PBE+D3(BJ) run on NbW2S6 (Cm, no. 8) finished: V/N = 17.6 Å^3/atom
DFT (PBE) run on BaSr2Zr2SnO9 (Cmmm, no. 65) finished: formation enthalpy = -2.90 eV atom⁻¹
PBE+D3(BJ) run on InGa2Sb3 (Imm2, no. 44), (010) face, thickness t = 13.5 Å (remark: doubtful: it includes the strain energy of another functional's geometry) finished: surface formation energy = 0.61 J/m²
DFT (r2SCAN) run on Zr3CN (R-3) finished: D(E) averaged from about 0.4 eV below to about 0.4 eV above E_F = 0.576 states/eV per atom
DFT (PBEsol) run on Au2Cu2InSn3 (P3m1, no. 156) finished: formation enthalpy = -0.16 eV atom⁻¹
DFT (PBEsol) run on Ga4P3N (P-43m, no. 215) finished: V/N = 17.6 Å^3/atom
DFT (PBEsol) run on IrCuAl2 (P63mc), (10-10) surface, 7.2 Å film finished: electron work function = 4.33 eV
DFT (PBE) run on MgTiCu2 (P4/mmm), (110) surface, 4.4 Å film finished: mean nearest-neighbour distance = 2.527 Å, distance between the top and bottom atomic planes of the slab = 2.608 Å, separation of the closest pair of atoms = 2.448 Å
DFT (PBEsol) run on InB2P3 (Imm2, no. 44), (100) face, thickness t = 3.4 Å finished: mean nearest-neighbour distance = 1.986 Å, distance between the top and bottom atomic planes of the slab = 1.935 Å, separation of the closest pair of atoms = 1.890 Å
DFT (r2SCAN) run on ScNbB2 (Pmn21), (100) surface, 9.5 Å film finished: surface formation energy = 2.55 J/m²
HSE06@PBE run on rock-salt CsI, (001) face, thickness t = 3.8 Å finished: theoretical minimum direct energy gap = 4.725 eV [experiment: CsI (Pm-3m): band gap = 6.0 eV (approximate, undoped)]
DFT (PBEsol) run on TiNiSi2 (Pmmn, no. 59), neutral Ti-site vacancy, calculated in a cell of 32 atoms finished: D(E) averaged from about 0.4 eV below to about 0.4 eV above E_F = 0.468 states/eV per atom
PW91 run on PtAu (P4/mmm) finished: enthalpy of mixing ΔH_mix with respect to pure Fm-3m platinum and Fm-3m gold = 98.43 meV/atom
DFT (PBE) run on In4Sb3N (P-43m, no. 215) finished: a-axis length = 6.224 Å, calculated density = 5.775 g/cc, mean nearest-neighbour distance = 2.499 Å, avg. NN distance (In) = 2.283 Å
PBE+D3(BJ) run on MoW3S8 (R3m), sheet, 1 layer finished: electron effective mass = 0.42 m₀
DFT (PBE) run on Ta, film with its surfaces parallel to the (111) planes, approximately 10 Å thick, with Fe on the outermost Ta sites (remark: doubtful) finished: electron work function = 4.21 eV
DFT (PBEsol) run on TaNb2C3 (P2/m, no. 10), Ti incorporated on the Ta sublattice, site fraction 1/4 finished: energy of substitution = -0.70 eV
DFT (PBEsol) run on WMo (Cmmm, no. 65), (010) face, thickness t = 4.4 Å finished: D(E) averaged from about 0.2 eV below to about 0.2 eV above E_F = 1.049 states/eV per atom
DFT-LDA run on NaBiAsBr (R3m, no. 160), 2D sheet, 1-layer slab (remark: doubtful) finished: electron affinity = 4.04 eV
hybrid DFT (HSE06) run on MgSbSe3 (R-3), sheet, 1 layer finished: theoretical minimum direct energy gap = 1.978 eV
DFT (PBE) run on wurtzite BP (P63mc), neutral P-on-B antisite, 36-atom cell, P-rich finished: formation energy = 2.95 eV
HSE06@PBE run on MgZn3S4 (P3m1, no. 156) finished: theoretical largest gap near E_F = 3.556 eV, theoretical highest occupied to lowest unoccupied eigenvalue gap = 3.556 eV [experiment: Zn0.75Mg0.25S (alloy, P63mc): band gap = 3.95 eV (film, 300 K, optical transmission)]
DFT (PBEsol) run on MgFeO2 (R-3m, no. 166), (11-20) face, thickness t = 5.9 Å (remark: doubtful) finished: D(E) averaged from about 0.2 eV below to about 0.2 eV above E_F = 0.170 states/eV per atom, spin polarisation near the Fermi level = -92.98 %
PET-OMat-S (machine-learned potential) run on Cs2MoTlF6 (Fm-3m, no. 225), (110) face, thickness t = 10.1 Å finished: surface formation energy = 0.21 J/m²
PET-OMAD-S (machine-learned potential) run on ZnCd3Se4 (P-43m, no. 215) finished: V/N = 26.6 Å^3/atom
DFT-LDA run on HfPdAl (F-43m), (110) surface, 10.9 Å film finished: D(E) averaged from about 0.2 eV below to about 0.2 eV above E_F = 1.225 states/eV per atom
PET-OMAD-S (machine-learned potential) run on V2AlC MAX phase (P63/mmc), neutral V vacancy, 32-atom cell, from the pure elements finished: formation energy = 3.79 eV
DFT (PBE) run on Ga2Al2Sb3As (Cm) finished: formation enthalpy = -0.22 eV atom⁻¹
DFT (PBEsol) run on InGaTe2 (R-3m, no. 166), (11-20) face, thickness t = 8.5 Å finished: mean nearest-neighbour distance = 2.794 Å, distance between the top and bottom atomic planes of the slab = 6.906 Å, separation of the closest pair of atoms = 2.674 Å
DFT-LDA run on InGaSTe (Pmn2_1, no. 31), (100) face, thickness t = 4.1 Å finished: ionisation energy = 5.36 eV
HSEsol run on 1T-VTe2 (P-3m1) finished: maximum spin magnetic moment on a single atom = 1.717 Bohr magnetons
DFT (PBE) run on NiCr2Se4 (Fd-3m, no. 227) (remark: doubtful) finished: magnetic moment = 0.63 μB/atom